crystal & symmetry & case & functional & remark & result & expt. \\
\hline
GeSi5N8 & Pm & +3% biaxial strain in the (010) plane & DFT-PBEsol & - & strain-induced change in total energy 30.93 meV/atom; mean in-plane normal stress in the tension-positive convention 14.82 GPa & - \\
HfZrTiN3 & P3m1 & +1% uniaxial strain along [0001] & DFT-PBEsol & - & electronic DOS in a window of about ±0.2 eV centered on the Fermi energy 0.341 states/eV per atom; strain-induced change in total energy 1.066 meV/atom; stress along the uniaxial loading direction (positive for tension) 3.269 GPa & - \\
Al2Ba3O8Sn & Cm, No. 8 & - & SevenNet-0 (machine-learned potential) & - & compression modulus 66 GPa & - \\
cubic spinel Mn3O4 & Fd-3m & - & LDA+U & - & electronic DOS in a window of about ±0.4 eV centered on the Fermi energy 0.483 states/eV per atom; spin polarization ratio near the Fermi energy 99.50 %; maximum atom-resolved spin moment 4.334 Bohr magnetons & Mn3O4 (I41/amd): ordered moment = 4.65 μB (for Mn, the largest, on the Mn²⁺ site, at 4.2 K, by neutron diffraction) \\
AlN2P & - & sheet, isotropic in-plane strain of +0.8% & DFT-r2SCAN & - & electron band mass 0.29 m_e & - \\
Gd3Na3Sb4Zn & Cmc2_1, No. 36 & - & PBE+U & - & atomic volume 28.6 Å³/atom & - \\
Se4SnV & - & sheet & vdW-DF-cx & - & electron work function 5.46 eV & - \\
monoclinic InSe & C2/m & - & PET-OMat-S+D3(BJ) (machine-learned potential) & - & atomic volume 25.2 Å³/atom & - \\
KLaO6Ru2 & Amm2, No. 38 & +4.5% biaxial (001) strain at constant perpendicular cell length & DFT-PBEsol & - & strain-induced change in total energy 63.17 meV/atom; mean in-plane normal stress in the tension-positive convention 16.89 GPa & - \\
monoclinic tungstic oxide & P2_1/c, No. 14 & ε_biax = -1.6% in the (001) plane & PET-OMat-S (machine-learned potential) & doubtful & atomic volume 13.9 Å³/atom & unstrained WO3 (P21/c): volume = 13.22 Å³/atom (diffraction) \\
Si2GeSn & P3m1 & +1.5% uniaxial strain along [0001] & DFT-r2SCAN & - & average transverse strain -0.255 % & - \\
Co3MnNi3Pt & P-4m2, No. 115 & - & vdW-DF-cx & - & net magnetic moment μ 1.14 μB/atom & - \\